FeK<sub>2</sub>O<sub>4</sub> in Pnma | r²SCAN+U | formation energy: -1.40 eV per atom [experimental value: formation enthalpy -1027 kJ/mol, or -1.521 eV/atom]
Tb2PtAl4Ge2 in #139 | DFT (r2SCAN) | formation energy: -0.84 eV per atom
Li2HgSnTe4 in I-42m | strained cells' stresses (r²SCAN) | longitudinal modulus, as AMSET was given it: 42 GPa
PtTeCl<sub>2</sub> in P-1 | r²SCAN+rVV10 | density: 6.67 g/cm³ | energy above competing phases: 1 meV/atom | cohesive energy: 3.45 eV/atom
Gd4O4Se3 in Amm2 | DFT (r2SCAN) | density: 7.52 g/cm³ | energy above competing phases: -8 meV/atom | cohesive energy: 6.23 eV/atom [experimental value: Gd4O4Se3 (phase not stated): density 7.35 g/cm³ (directly measured density)]
2H-SnS<sub>2</sub> in P-3m1, temperature: 300, mass of: S, mass: 79.0 | Boltzmann equation in r²SCAN+rVV10, with S's mass set to 79 | mean lattice thermal conductivity at 300 K by the Boltzmann equation in r2SCAN, with one element's mass changed: 9.47 W/(m K) | lattice thermal conductivity in its best direction at 300 K by the Boltzmann equation in r2SCAN, with one element's mass changed: 13.33 W/(m K) | lattice thermal conductivity in its worst direction at 300 K by the Boltzmann equation in r2SCAN, with one element's mass changed: 1.74 W/(m K) | ratio of the best direction's lattice thermal conductivity to the worst's at 300 K by the Boltzmann equation in r2SCAN, with one element's mass changed: 7.64 | mean lattice thermal conductivity with one isotope of each element at 300 K by the Boltzmann equation in r2SCAN, with one element's mass changed: 9.60 W/(m K) | mean width of the phonons, as a share of their frequency, at 300 K by the Boltzmann equation in r2SCAN, with one element's mass changed: 1.29 %
Bi<sub>4</sub>Ba<sub>3</sub>KO<sub>12</sub> in Pmm2 | r²SCAN+rVV10 | volume: 15.9 Å³ per atom
SbSiTe3 in #148 | DD-r²SCANH with spin-orbit coupling | calculated band gap: 0.67 eV [experimental value: band gap 0.6 eV (powder, optical absorption edge)]
ZnHgMg<sub>2</sub>S<sub>4</sub>(102) surface in I-42m | r²SCAN+rVV10 | ionization potential: 6.46 eV
Ho2Cu4As5 in I4/mmm | DFT (r2SCAN) | resistivity at 300 K of a square wire 8 nm wide in r2SCAN, with any correction for spin-orbit coupling: 38.3 μΩ cm | Drude lifetime of the electrons at 300 K in r2SCAN, with any correction for spin-orbit coupling: 8.6 fs | phonon-limited resistivity at 77 K by Ziman's formula in r2SCAN, with any correction for spin-orbit coupling: 6.35 μΩ cm | plasma energy in r2SCAN, with any correction for spin-orbit coupling: 4.23 eV | rise of the phonon-limited resistivity with temperature at 300 K in r2SCAN, with any correction for spin-orbit coupling: 0.347 % per K | ratio of the highest to the lowest resistivity by direction: 7.16
RuAsTe in P2<sub>1</sub>/c | AMSET without the carriers' screening of phonons (r²SCAN's bands fitted to HSE06's, with spin-orbit coupling) | share of polar phonons in the pure crystal's scattering of electrons at 600 K: 91 % | ratio of the best axis's peak power factor with electrons at 600 K by AMSET to the worst axis's at that doping: 1.7 | peak power factor with electrons at 600 K by AMSET along the best axis: 44.4 μW/(cm K²) | conductivity with 10¹⁹ electrons per cm³ at 600 K by AMSET: 40 S/cm | mobility with 10¹⁹ electrons per cm³ at 600 K by AMSET: 25 cm²/(V s)
SnGa<sub>4</sub>Sb<sub>2</sub>Se in I-42m | hybrid DFT (HSE06) | formation energy: -0.25 eV per atom
SrTiN2 in P4/nmm | AMSET without the carriers' screening of phonons (r²SCAN's bands fitted to HSE06's, with spin-orbit coupling) | mobility of holes at 900 K by AMSET: 6 cm²/(V s) | peak power factor with holes at 900 K by AMSET: 24.5 μW/(cm K²) | Seebeck coefficient with 10¹⁹ holes per cm³ at 900 K by AMSET: 553 μV/K | peak figure of merit with holes at 900 K for an assumed lattice: 1.20 | mobility of holes at 900 K by AMSET along the second-best axis: 8 cm²/(V s) | rate at which polar phonons scatter holes in the pure crystal at 900 K: 373.4 per ps
CuGe<sub>2</sub>As<sub>3</sub> in Cc | DFT-PBEsol | formation energy: -0.01 eV per atom
1T-TiTe2 in P-3m1 | r²SCAN+D4 | width of the hyperbolic range of photon energy: 0.00 eV | chroma C*: 4 | lightness L*: 65 | redness a*: -1 | yellowness b*: -4 | least plasma energy over polarisations: 1.68 eV
chalcopyrite AgAlS2 in I-42d | hybrid DFT (HSE06) | calculated band gap: 3.17 eV [experimental value: band gap 3.19 eV (single crystal, 300 K, thermoreflectance)]
V<sub>6</sub>Zn<sub>6</sub>Cu<sub>5</sub>O<sub>26</sub> in P-1 | r²SCAN+U | volume: 11.6 Å³ per atom
AlZr<sub>2</sub>C MAX phase | DFT (r2SCAN) | density: 5.29 g/cm³ | energy above competing phases: 49 meV/atom | cohesive energy: 6.38 eV/atom | states at Fermi level: 0.29 per eV per atom [experimental value: density 5.3 g/cm³ (theoretical density from lattice parameters)]
SnZrO<sub>4</sub> in P2/c | DFT (r2SCAN) | electronic permittivity: 4.38 | lowest optical vibration: 134 cm⁻¹ | highest vibration at Γ, with the longitudinal shift: 753 cm⁻¹ | largest principal refractive index: 2.13 | largest principal Born charge of Zr: 5.99 e
AuSmSb<sub>2</sub> in P4/nmm | r²SCAN, with independent particles | film's extinction coefficient k at 365 nm: 3.08 | film's refractive index n at 365 nm: 2.24
VZn<sub>2</sub>BiO<sub>6</sub> in Pnma | DD-RSH-CAM with spin-orbit coupling | calculated band gap: 5.13 eV [experimental value: VZn2BiO6 (phase not stated): band gap 2.4 eV]
In<sub>3</sub>Pd<sub>2</sub>Ba in P6/mmm | DFT (r2SCAN) | shear modulus: 26 GPa | Young's modulus: 70 GPa
Nb<sub>2</sub>Ta<sub>6</sub>Ti in P-3m1 | DFT (r2SCAN) | net magnetic moment: 0.00 μB per atom
ZnGaSbTe in R3m, (01-15) surface | r²SCAN+rVV10 (remark: may be polar) | surface energy: 0.72 J/m²
In<sub>5</sub>Gd<sub>2</sub> in Cmmm | DFT (r2SCAN) | shear modulus: 37 GPa | Young's modulus: 92 GPa
Hf<sub>4</sub>CO in P2/m | r²SCAN, intrinsic part, bands filled at 300 K | spin Hall conductivity in r2SCAN: -230 ħ/e S/cm | spin Hall conductivity in r2SCAN with the spin along its own flow: 185 ħ/e S/cm
SnZnLa in P6<sub>3</sub>/mmc | rev-vdW-DF2 | formation energy: -0.70 eV per atom
Sc<sub>2</sub>MnNiO<sub>6</sub> in P2<sub>1</sub>/c | r²SCAN+U | net magnetic moment: 0.50 μB per atom
ZnLu<sub>2</sub>S<sub>4</sub> in Pnma | DFT (r2SCAN) | volume: 22.7 Å³ per atom
SnMgCu<sub>2</sub>Se<sub>4</sub> in I-4 | MPB, on r²SCAN with the gap of HSE06 | least pitch of two waveguides at 1550 nm: 1129 nm
ZnHg<sub>2</sub>Se<sub>3</sub>(010) surface in Cc | r²SCAN+rVV10 | surface energy: 0.37 J/m²
Rh<sub>2</sub>Sc<sub>7</sub>Se<sub>2</sub> in Imm2 | DFT (r2SCAN) | volume: 20.2 Å³ per atom